First-principles data

MgTaInC [P-6m2, #187]
functional: SevenNet-l3i5 (machine-learned potential)
B0: 97 GPa

InGa5P6 [P3m1]
functional: PET-OMat-S (machine-learned potential)
B0: 72 GPa

Ba2ZrNbO6 [P4/mmm, #123]
functional: SevenNet-l3i5 (machine-learned potential)
B0: 150 GPa

wurtzite InAs [P63mc]
functional: AM05
B0: 54 GPa
experiment: InAs (F-43m): bulk modulus 57.2 GPa

full-Heusler MnNi2Ge
functional: DFT (r2SCAN)
B0: 174 GPa

V4C [Pm-3m, #221]
functional: PET-MAD-S 1.6 (machine-learned potential)
B0: 198 GPa

Sr2CaGa3Si3H3 [R3, #146]
functional: DFT (PBEsol)
B0: 57 GPa

Nb7Pt6 [R-3m, #166]
functional: SevenNet-0 (machine-learned potential)
B0: 206 GPa

3C-GaP
functional: DFT (PBEsol)
B0: 85 GPa
experiment: bulk modulus 89 GPa (cubic)

TaSi4C5 [R3m, #160]
functional: GFN1-xTB (tight binding)
B0: 185 GPa

CrZr2N3 [I4/mmm, #139]
functional: MACE-MPA-0 (machine-learned potential)
B0: 232 GPa

ZrTiSi2 [Pmn21]
functional: PET-OMAD-S (machine-learned potential)
B0: 141 GPa

IrNi7Si8 [Cm, #8]
functional: PET-OMat-S (machine-learned potential)
B0: 170 GPa

ordered In0.5Ga0.5Se [P-6m2, #187]
functional: optB88-vdW
B0: 29 GPa

Ag [Fm-3m]
functional: DFT (r2SCAN)
B0: 105 GPa
experiment: bulk modulus 105 GPa (adiabatic)

Sn3Pb3Si2 [P3m1]
functional: PET-OMAD-S (machine-learned potential)
B0: 40 GPa

Hf2Ti2C3N [R-3m, #166]
functional: PET-OMAD-S (machine-learned potential)
B0: 239 GPa

LaInTe3 [P3m1]
functional: r2SCAN+D3(BJ)
B0: 27 GPa

Fe2MnNi9 [Cmmm]
functional: MACE-MPA-0 (machine-learned potential)
B0: 204 GPa

CoZnAl [F-43m]
functional: MACE-MPA-0 (machine-learned potential)
B0: 109 GPa

B5P2As2Sb [Imm2, #44]
functional: DFT (PBEsol)
B0: 142 GPa

Li3In [Fm-3m, #225], constrained to the Li3Hg lattice
functional: PET-OMat-S (machine-learned potential)
B0: 29 GPa

ZrTa4C5 [C2/m, #12]
functional: PET-OMat-S (machine-learned potential)
B0: 291 GPa

B20 NiSi [P213, #198]
functional: DFT (r2SCAN)
B0: 204 GPa
experiment: bulk modulus 161 GPa (powder, diamond anvil cell XRD at room temperature)

YSc2AlN4 [I4/mmm, #139]
functional: PET-OMat-S (machine-learned potential)
B0: 185 GPa

Co3Ni4Cu [P4mm, #99]
functional: EAM (force field)
B0: 170 GPa

InGaAlAs3 [P3m1, #156]
functional: DFT-LDA
B0: 68 GPa

Sn4C3Ge [P-4m2, #115]
functional: PET-OMAD-S (machine-learned potential)
B0: 99 GPa

Pd4AuCuSn2 [Amm2, #38]
functional: PET-OMat-S (machine-learned potential)
B0: 133 GPa

ordered HgS0.75Se0.25 [P3m1, #156], constrained to the Cd4S3Se lattice
functional: SevenNet-l3i5 (machine-learned potential)
B0: 54 GPa

Ba2PbZr3O9 [P4/mmm, #123]
functional: SevenNet-0 (machine-learned potential)
B0: 154 GPa

TiNb3O8 [P2/m, #10]
functional: PET-OMat-S (machine-learned potential)
B0: 222 GPa